Computed values

With PBE, we obtain for RhMoAl₂ [P4/mmm] an atomic volume of 14.4 A^3/atom.
With PBE, we obtain for a sheet of TlGaSeTe a calculated Eg of 1.03 eV.
Calculations on cubic double perovskite Sr2MnWO6 [Fm-3m] with PBEsol (remark: doubtful) yield a ΔHf of -2.53 eV/atom.
With PBEsol, we obtain for Ba₂ZrSnO₆ [P4/mmm] (under biaxial strain of +1.2% in the (110) plane) a calculated min. direct gap of 3.396 eV. When unstrained BaZr0.5Sn0.5O3 (alloy, Pm-3m) is measured, the band gap is 4.2 eV (UV-vis diffuse reflectance at room temperature).
With PBEsol, we obtain for Sr₂CaGa₃Si₃H₃ [R3] (remark: without LO-TO splitting) an ω_max(Γ) of 1118 1/cm.
Calculations on Al₄PAs₃ [Amm2] with PET-MAD-S 1.6 (machine-learned potential) yield a frequency of the lowest Γ-point optical mode (negative values denote imaginary frequencies) of 75.34 1/cm.
Calculations on TaWB₄ [P6̄m2] with PET-OMat-S (machine-learned potential) yield an isotropic shear modulus μ (Hill approximation) of 207.2 GPa, a Young's modulus E in the Hill approximation of 503.6 GPa, a C11 of 542.2 GPa, a C12 of 115.9 GPa, a C13 of 194.7 GPa and a C33 of 570.2 GPa.
Calculations on MnBi₂Se₄ [C2/m] (under biaxial strain of -1.5% in the (001) plane) with PET-OMat-S (machine-learned potential) yield an atomic volume of 27.2 A^3/atom.
With PBE, we obtain for CdHg₅Te₆ [C2] (under biaxial strain of +3% in the (001) plane) a maximum first-shell bond length around cadmium of 3.011 Å and a perpendicular strain ε⊥ along the (001) normal of -1.230 %.
Calculations on delta-H₃AlO₃ (under biaxial strain of -2% in the (001) plane) with PBE yield a me* of 0.42 m₀.
Calculations on Ruddlesden-Popper Sr2SnO4 [I4/mmm] (-2.4% biaxial strain in the (100) plane) with PBEsol yield an atomic volume of 14.3 A^3/atom.
With PBE, we obtain for MgCdZnO₃ [Cm] (under biaxial strain of -3% in the (001) plane) a unit cell dimension a of 11.90 Å, a cell parameter along the b axis of 3.291 Å, a length of lattice vector c of 8.371 Å, a crystallographic density Dx of 5.199 g/cc, a mean nearest-neighbour distance of 2.015 Å and a minimum first-shell distance around Zn of 1.974 Å.